Ni$_3$Co$_2$Fe$_5$ (P4/mmm, No. 123) / EAM (force field) / volume: 11.4 Å³/atom
Ti$_3$NbC$_4$ (Pmmm, No. 47), -2.4% (001) biaxial strain / GFN1-xTB (tight binding) / volume: 9.1 Å³/atom
TaMoCo4 (P-6m2) / MACE-MPA-0 (machine-learned potential) / volume: 12.5 Å³/atom
FeLiNO$_4$ (P2$_1$2$_1$2$_1$, No. 19) / PBE+U / volume: 9.7 Å³/atom
wurtzite GaN, -0.75% (0001) biaxial strain / PBE / volume: 11.7 Å³/atom [measured: unstrained GaN (P63mc): volume 11.52 Å³/atom (diffraction)]
MnHoB$_3$C (Pbam, No. 55) / PBE / volume: 9.1 Å³/atom
Al$_6$GaP$_7$ (Cm, No. 8), -3% (010) biaxial strain / GFN1-xTB (tight binding) / volume: 20.8 Å³/atom
CuCr$_3$N (Pm$\bar{3}$m, No. 221) / PBEsol / volume: 10.5 Å³/atom
Pb2HfTiS6 (Pmm2) / PBE / volume: 26.0 Å³/atom
Pt$_2$SrBaO$_6$ (P$\bar{6}$m2, No. 187), under 2.5 GPa pressure / PBEsol / volume: 14.1 Å³/atom
layered perovskite RuSr$_2$O$_4$ (I4/mmm, No. 139) / SevenNet-0 (machine-learned potential) / volume: 14.1 Å³/atom [measured: volume 13.64 Å³/atom (diffraction)]
GaLiC (F$\bar{4}$3m, No. 216) / BLYP / volume: 10.8 Å³/atom
Sn$_3$HfO$_8$ (Pm, No. 6) / PBEsol / volume: 13.8 Å³/atom
Sn$_2$ScKO$_6$ (P4/mmm, No. 123) / PBEsol / volume: 12.8 Å³/atom
VTa$_2$C$_3$ (P$\bar{3}$m1, No. 164), under uniaxial strain of -2.4% in the [0001] direction / MACE-MPA-0 (machine-learned potential) / volume: 10.4 Å³/atom
IrRu (P$\bar{6}$m2, No. 187), -1% (0001) biaxial strain / PBEsol / volume: 13.5 Å³/atom
In$_4$Cu$_7$Pd (P$\bar{3}$m1, No. 164), under uniaxial strain of +1% in the [11$\bar{2}$0] direction / PBEsol / volume: 14.8 Å³/atom
L12 GaFe$_3$ / SevenNet-l3i5 (machine-learned potential) / volume: 12.2 Å³/atom [measured: volume 12.67 Å³/atom (diffraction)]
Cu$_2$CaO$_2$ (I4$_1$/amd, No. 141), under uniaxial strain of -1.6% in the [110] direction / PBE / volume: 13.4 Å³/atom
Al$_2$ScLaO$_6$ (P4/mmm, No. 123) / r2SCAN+D3(BJ)-ATM / volume: 10.1 Å³/atom
TiSiO$_4$ (Cmmm, No. 65) / r2SCAN+D3(BJ) / volume: 9.0 Å³/atom
NiIrSi$_2$ (P4mm, No. 99) / LDA / volume: 12.4 Å³/atom
CdSbScS4 (I-4) / PET-OMAD-S (machine-learned potential) / volume: 26.4 Å³/atom
Co$_3$SeSn$_2$Te (R3m, No. 160), -3% (10$\bar{1}$0) biaxial strain / PBEsol / volume: 16.4 Å³/atom
NiSnN2 (P3m1) / BLYP / volume: 13.9 Å³/atom
Zr$_5$CN$_4$ (C2/m, No. 12), +3% (001) biaxial strain / LAK / volume: 13.1 Å³/atom
MoWO$_6$ (Amm2, No. 38), under uniaxial strain of +3% in the [010] direction / r2SCAN / volume: 14.3 Å³/atom
SnC7 (P-43m) / PET-OMAD-S (machine-learned potential) / volume: 8.0 Å³/atom
CuC$_5$N$_3$H$_4$S (P2$_1$, No. 4), under 6 GPa pressure / r2SCAN+D3(BJ) / volume: 9.3 Å³/atom [measured: CuC5N3H4S (P21) at ambient pressure: volume 12.08 Å³/atom (293 K, diffraction)]
cubic GeTe (Fm$\bar{3}$m, No. 225) / PBEsol / volume: 25.7 Å³/atom [measured: volume 27.27 Å³/atom (diffraction)]
NiPtV (Pmmm, No. 47), +1.5% (001) biaxial strain / MACE-MPA-0 (machine-learned potential) / volume: 13.4 Å³/atom
Pb$_6$S$_3$Se$_2$Te (P2/m, No. 10), under uniaxial strain of -1% in the [100] direction / PET-OMat-S (machine-learned potential) / volume: 29.4 Å³/atom